Calculated properties

crystal	space group	case	theory	remark	result	experiment
Ag	-	ε_biax = -1.5% in the (111) plane	r²SCAN	-	a 4.080 Å; ρ 10.55 g/cm^3; average nearest-neighbor distance 2.859 Å; minimum first-shell distance around Ag 2.859 Å; maximum distance from Ag to its first-shell neighbors 2.911 Å; out-of-plane strain normal to (111) 1.199 %	unstrained Ag (Fm-3m): density 10.5 g/cm³ (pure); unstrained Ag (cubic, Fm-3m): a = 4.08 Å (300 K)
Au2CrO2	P-3m1, no. 164	ε_biax = -0.5% in the (0001) plane	MS-PBEl	-	mean atomic volume 13 A^3/atom	-
CsGaSe2	C2/c	at 0.5 GPa	PBEsol	-	softest optical mode frequency at q = 0 (negative if unstable) 27.94 1/cm; average high-frequency dielectric constant 4.756; isotropically averaged refractive index n(λ → ∞) 2.181	-
SnHfSiGeO7	P1, no. 1	ε_[001] = -1.2%, uniaxial	HSE06	-	calculated VBM–CBM gap 4.1 eV	-
ZrSi4C2Ge3	Imm2, no. 44	-	PBEsol	-	Debye temperature Θ_D from the average sound velocity 418.1 K	-
TaNi2Si2	I4/mmm, no. 139	keeping the HfNi2Si2 lattice	r²SCAN	-	average nearest-neighbor distance 2.369 Å; mean distance d_avg of the 16 nearest atoms from the Ta site 2.955 Å	-
Sr4SnTe5	I4/mmm, no. 139	ε_[001] = +1.5%, uniaxial	evGW0@PBEsol	-	calculated direct band gap 1.268 eV	-
Cd2AgZn	P4mm, no. 99	keeping the Au2AgZn lattice	WC	-	calculated VBM–CBM gap 0.0 eV	-
Sr2SeH2	P-3m1, no. 164	-	r2SCAN+D4	-	calculated direct band gap 3.022 eV	-
NbOClBr2	C2, no. 5	-	optB88-vdW	-	calculated VBM–CBM gap 1.8 eV	-
LaPd2Au4	I4/mmm	-	HSE06	-	density of states N(E) averaged over approximately E_F ± 0.2 eV 0.345 states/eV per atom	-
CsAuCdTe2	Cmme, no. 67	-	PBEsol	-	K_0 17 GPa	-
Cd2Zn3S2Se3	R3m, no. 160	-	r2SCAN+D4	without LO-TO splitting	highest Γ-point phonon frequency 329 1/cm	-
Heusler HfCo2Sn	Fm-3m, no. 225	-	MACE-MPA-0 (machine-learned potential)	-	E_f -0.4 eV atom⁻¹	-
SrNiF6	R-3m, no. 166	at 8 gigapascals	r²SCAN	-	softest optical mode frequency at q = 0 (negative if unstable) -90.32 1/cm	-
CaGeTeSe	P2/m, no. 10	-	GLLB-SC	-	effective mass of electrons 0.26 m_e	-
Ta2Mo2Se5Te3	P3m1, no. 156	-	rVV10	-	density of states N(E) averaged over approximately E_F ± 0.4 eV 0.428 states/eV per atom; degree of spin polarisation around E_F -1.14 %; maximum site-projected spin moment 0.172 μ_B	-
CaB2SiO6	R-3, no. 148	ε_biax = -1% in the (11-20) plane	r²SCAN	without LO-TO splitting	highest Γ-point phonon frequency 1280 1/cm	-
Ta3Nb3Mo2WMn3	Imm2, no. 44	-	MACE-MPA-0 (machine-learned potential)	-	K_0 259 GPa	-
HgZn2CdSSe3	Cm, no. 8	ε_biax = -0.75% in the (001) plane	Stillinger-Weber (force field)	without LO-TO splitting	highest Γ-point phonon frequency 425 1/cm	-
CuHg2AlTe4	I-42m	-	r2SCAN+SOC	-	E_f -0.3 eV atom⁻¹	-
rock-salt InAs	-	-	GFN1-xTB (tight binding)	-	highest Γ-point phonon frequency of the simulation cell 213.1 1/cm	-
IrRhPt10	I4/mmm, no. 139	at 4.5 gigapascals	SevenNet-0 (machine-learned potential)	without LO-TO splitting	highest Γ-point phonon frequency 174 1/cm	-
GaAl3P2Bi2	R3m	+0.75% biaxial strain in the (0001) plane	PBEsol	without LO-TO splitting	highest Γ-point phonon frequency 414 1/cm	-
CdHgS2	Pmc21	-	AM05	doubtful: it includes the strain energy of another functional's geometry	E_f -0.4 eV atom⁻¹	-
PtNi	R-3m, no. 166	-	HSE06	-	mean atomic volume 14 A^3/atom	-
Hf2Ga	I4/mmm, no. 139	-	PET-OMAD-S (machine-learned potential)	-	mean atomic volume 19 A^3/atom	Hf2Ga (I4/mcm): volume 19.74 Å³/atom (diffraction)
Mg2RuIn	P6_3/mmc, no. 194	-	r²SCAN	-	E_f -0.1 eV atom⁻¹	-
VMoN2	P-3m1, no. 164	-	PBEsol	-	basal-plane ρλ 6.324 10⁻¹⁶ Ω m²; ρλ figure of merit for c-axis transport 8.743 10⁻¹⁶ Ω m²	-
YZn3InO6	R3m, no. 160	keeping the ScZn3InO6 lattice	HSE06	-	calculated VBM–CBM gap 2.0 eV	-
CdTiTeO6	P312, no. 149	-	PET-OMAD-S+D3(BJ) (machine-learned potential)	-	elastic stiffness c44 39.09 GPa; VRH Poisson's ratio 0.327; aggregate compressional wave velocity V_P 5.748 km/s; transverse acoustic velocity v_T in polycrystalline form 2.914 km/s; Debye temperature Θ_D from the average sound velocity 421.6 K	-
CdHgSTe	Pmm2, no. 25	-	PET-OMAD-S (machine-learned potential)	-	softest optical mode frequency at q = 0 (negative if unstable) 20.02 1/cm	-